First-principles data

| formula | space group | system | method | remark | result | measured |
|---|---|---|---|---|---|---|
| CdZnSnSe₄ | I4̄, No. 82 | - | r2SCAN+D3(BJ) | - | formation energy -0.62 eV/atom | - |
| L1₂-ordered Pt₃Ag | - | under uniaxial strain of +0.8% in the [001] direction | HSE | - | calculated band gap 0.00 eV | - |
| AuMnSb | P4/nmm, No. 129 | - | r²SCAN | not the ground state; doubtful | volume 22.8 Å³/atom | AuMnSb (F-43m): volume = 21.58 Å³/atom (diffraction) |
| r-BN | R3m, No. 160 | under uniaxial strain of -1% in the [112̄0] direction | DD-RSH-CAM | - | calculated smallest direct gap 7.316 eV | BN (hexagonal (h-BN), P63/mmc): smallest direct gap = 6.45 eV (film, doped, 300 K, photocurrent excitation spectroscopy) |
| Li2PtO3 | C2/m | - | r²SCAN | - | calculated smallest direct gap 2.437 eV | band gap = 2.3 eV (UV-visible reflectance) |
| BaPtGa₃ | I4mm, No. 107 | - | SevenNet-l3i5 (machine-learned potential) | - | formation energy -0.68 eV/atom | - |
| GaAl₂BN₄ | I4̄2m, No. 121 | at a pressure of 9 GPa | r²SCAN | - | change in volume -3.446 % | - |
| ZrZnGa | C2/m, No. 12 | - | AM05 | - | density of states within about 0.2 eV of the Fermi level 0.351 states/eV per atom | - |
| Mn₄Co₄BiSb₃ | P4̄3m, No. 215 | - | PET-OMat-S (machine-learned potential) | - | longitudinal speed of sound in a polycrystal 4.468 km/s; transverse speed of sound in a polycrystal 2.239 km/s; elastic Debye temperature 292.5 K | - |
| ordered Mg₀.₇₅Zn₀.₂₅O | P3m1, No. 156 | biaxial ε∥ = -0.75%, (0001) plane | LDA | - | calculated smallest direct gap 2.302 eV | - |
| Sr₃Al₂As₃P | C2, No. 5 | under uniaxial strain of -2.4% in the [100] direction | HSE | - | lattice constant a 13.17 Å; lattice constant b 10.43 Å; lattice constant c 6.856 Å; density 4.041 g/cm³; mean distance to the nearest neighbour 2.637 Å; shortest distance from As to its first shell of neighbours 2.465 Å | - |
| ordered CdSe₀.₁₂₅Te₀.₈₇₅ | P4̄m2, No. 115 | - | HSE12 | - | calculated smallest direct gap 1.716 eV | - |